NiP5Pd4Sr4 (Cmcm, #63) / PBE / heat of formation -0.93 eV atom⁻¹
AlNaSi (P4/nmm, #129), +2.25% (001) biaxial strain, out-of-plane dimension fixed / PET-OMat-S (machine-learned potential) (remark: without LO-TO splitting) / maximum zone-center phonon frequency (no LO-TO splitting) 361 cm^-1
ordered BaSn0.5Ge0.5Te2, 2D form / PBE (remark: doubtful) / EA 3.08 eV
MoTe2 (Pnnm, #58) / SCAN (remark: doubtful: it includes the strain energy of another functional's geometry) / heat of formation -0.11 eV atom⁻¹; vs lab value: MoTe2 (P21/m): formation enthalpy = -84 kJ/mol (powder, 298.15 K, quoted from O'Hare and Hope)
matlockite-type ClFSr (P4/nmm, #129) / PBE / cell volume per atom 20.1 Å3/atom; vs lab value: volume = 19.74 Å³/atom (diffraction)
MoN5Ti4 (R-3m, #166) / PBE / cell volume per atom 9.7 Å3/atom
As3BGaIn (P3m1, #156) / PBE / mean density of states in a window of roughly ±0.2 eV centred on E_F 0.052 states/eV per atom
BaIr6Si4Zr (P6/mmm, #191) / PBEsol / cell volume per atom 16.4 Å3/atom